With DFT-HSE06, we obtain for MnTe₂ in P-3m1 a calculated band gap of 0.00 eV.
Calculations on C8H17N5O2 in P-1 with DFT-HSE06 yield a calculated band gap of 5.23 eV.
With DFT-HSE06, we obtain for MoFe3Ir12 in P4/mmm a calculated band gap of 0.00 eV.
With DFT-HSE06, we obtain for NiMnNp2S5 in Cmc21 a calculated band gap of 0.95 eV.
With DFT-r2SCAN, we obtain for TlAg4F7 in P-1 a calculated band gap of 0.33 eV.
Calculations on Nb₂BaO₆ in Pbam with DFT-HSE06 yield a calculated band gap of 4.08 eV. When Nb2BaO6 (C2221) is measured, the band gap is 3.77 eV (powder, diffuse reflectance).
Calculations on GaIr₂TiLa in I-4m2 with DFT-r2SCAN yield a calculated band gap of 0.00 eV.
Calculations on Fr2LiRh3F12 in R-3m with DFT-HSE06 yield a calculated band gap of 3.40 eV.
Calculations on In₈Ni₆Mg in R-3 with DFT-r2SCAN yield a calculated band gap of 0.00 eV.
Calculations on PdCs₂Cl₂F₄ in I4/mmm with DFT-HSE06 yield a calculated band gap of 2.93 eV.
Calculations on MoWO₆ in R3m with DFT-HSE06 yield a calculated band gap of 3.26 eV.
With DFT-r2SCAN, we obtain for Zn₂AgY in Fm-3m a calculated band gap of 0.00 eV.
With DFT-HSE06, we obtain for Ga₃K in I-4m2 a calculated band gap of 0.56 eV.
With DFT-r2SCAN, we obtain for MgRhPdSn in F-43m a calculated band gap of 0.00 eV.
With DFT-HSE06, we obtain for NiSe in P4₂/mnm a calculated band gap of 0.00 eV.
Calculations on TlCaHfF7 in Cmcm with DFT-HSE06 yield a calculated band gap of 6.70 eV.
With DFT-HSE06, we obtain for MoLa₃O₇ in Cmcm a calculated band gap of 1.43 eV.
Calculations on C₂₈H₂₆Cu₂N₆S₄ in P-1 with r²SCAN+rVV10 yield a calculated band gap of 0.64 eV.
With DFT-r2SCAN, we obtain for SrPd3S4 in Pm-3n a calculated band gap of 0.00 eV.
With DFT-HSE06, we obtain for C9H11ClCuN6 in Pmn21 a calculated band gap of 3.86 eV.
Calculations on Ac₄O₂S₃F₂ in P-3m1 with DFT-HSE06 yield a calculated band gap of 3.91 eV.
Calculations on Cu₃K₂P₄O₁₂F₄ in P2₁/c with DFT-r2SCAN yield a calculated band gap of 1.31 eV.
With DFT-HSE06, we obtain for U₃Ag₂S₈ in C2/m a calculated band gap of 0.34 eV.
Calculations on CuPd₆Zr in P4/mmm with DFT-r2SCAN yield a calculated band gap of 0.00 eV.